DFT-PBE run on BaGd2PdO5 (P4/mbm) finished: max. atomic moment = 6.77 Bohr magnetons, saturation magnetization = 0.00 T, energy change from FM to the most stable non-FM ordering = -4 meV per magnetic atom
DFT-r2SCAN run on LiTaN2 (P-3m1) finished: enthalpy of formation = -1.13 eV/atom
DFT-PBE run on ThUOs2 (R-3m) finished: theoretical band gap Eg = 0.00 eV
DFT-r2SCAN run on CaMnTe2 (P3m1) finished: enthalpy of formation = -1.14 eV/atom
r2SCAN+rVV10 run on EuZnSn (P6_3mc) finished: theoretical band gap Eg = 0.00 eV
derived from the RPA on formation and cohesion (on PBEsol's orbitals) run on Ruddlesden-Popper Sr2TiO4 finished: E_form(RPA) normalised by the number of O atoms = -5.73 eV
DFT-r2SCAN run on EuF2 (P4/nmm) (remark: the magnetic order is undecided) finished: max. atomic moment = 6.74 Bohr magnetons, saturation magnetization = 1.83 T, energy change from FM to the most stable non-FM ordering = 0.0 meV per magnetic atom
r2SCAN+rVV10 run on Rb3LiBe4As4 (P2_1/m) finished: modulus of rigidity = 12 GPa, elastic modulus = 30 GPa
r2SCAN+rVV10 run on Cs4BiSbCl12 (R-3m) finished: enthalpy of formation = -1.72 eV/atom
DFT-HSE06 run on K3SbS3 (R3c) finished: theoretical band gap Eg = 3.43 eV
r2SCAN+rVV10 run on CaAl2As2 (R-3m) finished: average volume per atom = 23.1 Å3/atom
r2SCAN+U run on Cr4Si3F24 (R-3) finished: enthalpy of formation = -3.15 eV/atom
DFT-r2SCAN run on Cu2MgSnS4 (I-42m) finished: crystallographic density Dx = 4.01 g/cm^3, E_hull (compound itself excluded from the hull) = 17 meV/atom, cohesive energy (E_coh) = 3.80 eV/atom
DFT-PBE run on K2FeIO6 (Fm-3m) finished: max. atomic moment = 3.52 Bohr magnetons, saturation magnetization = 0.00 T, energy change from FM to the most stable non-FM ordering = -172 meV per magnetic atom
r2SCAN+rVV10 run on MgAu8Sb (P4/m) finished: modulus of rigidity = 24.7 GPa, elastic modulus = 69.9 GPa
DFT-r2SCAN run on Mo3Ru3H5 (P3m1) finished: theoretical band gap Eg = 0.00 eV
r2SCAN+D4 run on LuAgSe2 (I4_1md) finished: average volume per atom = 23.4 Å3/atom
DFT-PBE run on B2 PrHg finished: average volume per atom = 28.9 Å3/atom [expt.: volume = 27.41 Å³/atom (diffraction)]
G0W0 with the Bethe-Salpeter equation (from r2SCAN) run on tetragonal YOCl (P4/nmm) finished: theoretical optical bandgap at the G0W0/BSE level = 6.75 eV, energy of the lowest-lying direct excitonic state at the G₀W₀+BSE level = 6.78 eV, theoretical binding energy of the exciton associated with the optical gap = 0.54 eV
DFT-r2SCAN run on Rb2NiP2 (Pnma) finished: theoretical band gap Eg = 1.08 eV
DFT-PBE run on TaVMn (Imma) finished: average volume per atom = 14.2 Å3/atom
DFT-r2SCAN run on Na3N (Fm-3m) finished: average volume per atom = 14.2 Å3/atom [expt.: Na3N (Pm-3m): volume = 26.37 Å³/atom (293 K, diffraction)]
rev-vdW-DF2 run on GeSbSe3 (R-3) finished: crystallographic density Dx = 5.34 g/cm^3, E_hull (compound itself excluded from the hull) = 2 meV/atom, electronic density of states at the Fermi level N(EF) = 0.01 per eV per atom
DFT-PBE run on CeTa2B3 (Cmcm) finished: max. atomic moment = 0.28 Bohr magnetons, saturation magnetization = 0.05 T, magnitude of the spin polarization at the Fermi level = 32 %, energy change from FM to the most stable non-FM ordering = -4 meV per magnetic atom
DFT-r2SCAN run on Be2SiS4 (I-42m) finished: enthalpy of formation = -0.98 eV/atom
DFT-r2SCAN run on Ba2TcO4 (I4/mmm) finished: enthalpy of formation = -2.57 eV/atom
DFT-r2SCAN run on Mn2FeTaO6 (R3) finished: average volume per atom = 11.1 Å3/atom
a learned potential, at 300 K with vibrations, on a structure that the potential relaxed and DFT didn't run on CaMgP2Se6 (Pc) finished: volume at 300 K from a machine-learned potential including vibrational effects = 23.69 Å3/atom
r2SCAN+rVV10 run on Cu2S (R-3m) finished: enthalpy of formation = -0.12 eV/atom [expt.: Cu2S (P21/c): formation enthalpy = -0.275 eV/atom (crystalline, from alpha sulfur)]
DFT-HSE06 run on Ba2HfReO6 (P4/mmm) finished: theoretical smallest direct gap = 2.96 eV, crystallographic density Dx = 8.82 g/cm^3
r2SCAN+rVV10 run on HgB2S4 (I-4) finished: crystallographic density Dx = 4.87 g/cm^3, E_hull (compound itself excluded from the hull) = 28 meV/atom, cohesive energy (E_coh) = 4.05 eV/atom
r2SCAN+U+rVV10 run on Co2OCl2 (Fddd) finished: max. atomic moment = 2.50 Bohr magnetons, saturation magnetization = 0.00 T, energy change from FM to the most stable non-FM ordering = -56 meV per magnetic atom